compound, symmetry, case, method, result, experiment
TiMo4Fe3, R-3m, "double counting: fixed, kelvin: 600", "PBEsol+DMFT at 600 K with a fixed double counting, paramagnetic", "gap in the paramagnetic DMFT spectral function 0.0 eV; m*/m_band (DMFT) 3.20; coefficient of the T-linear electronic heat capacity per formula unit in DMFT 127.5 mJ/(mol K²); largest long-time local moment (z component, paramagnetic DMFT) 1.40 Bohr magnetons; largest DMFT instantaneous local moment m_inst along the spin quantisation axis 2.12 Bohr magnetons", -
Mo13P3N12, P-62m, -, r2SCAN+rVV10, computed band gap 0.0 eV, -
AlMo3O6, R-3, -, r2SCAN+U, magnetization M 0.0 μ_B/atom, -
Fe2Pd3CuAl6 (106) surface, P4/mmm, -, r2SCAN, electron work function 4.8 eV, -
ordered Sn0.5Si0.5O2, Pnma, -, r2SCAN+rVV10, magnetization M 0.0 μ_B/atom, -
BaZnSb2Te5 (011) surface, Cmcm, -, r2SCAN, γ_surf 0.1 J/m^2, -
vanadium pentoxide, P4/n, -, HSE06, computed lowest direct bandgap 2.42 eV, "V2O5 (Pmmn): smallest direct gap 2.3 eV (powder, diffuse reflectance)"
GeSi2O6, P42/mnm, -, r2SCAN, average volume per atom 8 Å³ per atom, -